Ga3Al2Sb3Bi2 [R3m], +2% biaxial strain in the (0001) plane; PBEsol; mean atomic volume: 30.8 Å^3/atom
wurtzite AlN [P6_3mc]; PBE; mean atomic volume: 10.6 Å^3/atom; vs lab value: volume 10.43 Å³/atom (diffraction)
Na6NAs [P-6m2]; PBE; mean atomic volume: 21.6 Å^3/atom
PtNiAl3 [P3m1]; PBE; mean atomic volume: 15.1 Å^3/atom
ScGaP2O8 [P-4], (001) in-plane biaxial strain of +2%; PET-OMAD-S (machine-learned potential); mean atomic volume: 17.7 Å^3/atom
RuCuAl4 [P21/m], -1.5% uniaxial strain along [001]; PBEsol; mean atomic volume: 15.9 Å^3/atom
ordered WS1.25Se0.75 [Cm], Cm ordering, 25% unlike pairs; PBE+D3(BJ); mean atomic volume: 18.3 Å^3/atom
alpha-Zr [P63/mmc]; PBEsol; mean atomic volume: 22.5 Å^3/atom; vs lab value: volume 23.28 Å³/atom (diffraction)
Pb4AsTe2Br [P-1], P-1 configuration; LDA; mean atomic volume: 30.2 Å^3/atom
CdI2-type FeI2, (0001) in-plane biaxial strain of -1.5%; rev-vdW-DF2; mean atomic volume: 29.4 Å^3/atom
tetragonal zircon BiVO4 [I41/amd], -1.2% biaxial strain in the (001) plane; PBE; mean atomic volume: 14.5 Å^3/atom; vs lab value: unstrained BiVO4 (I41/amd): volume 14.63 Å³/atom (diffraction)
NiMo2 [Fm-3m]; SevenNet-0 (machine-learned potential); mean atomic volume: 16.0 Å^3/atom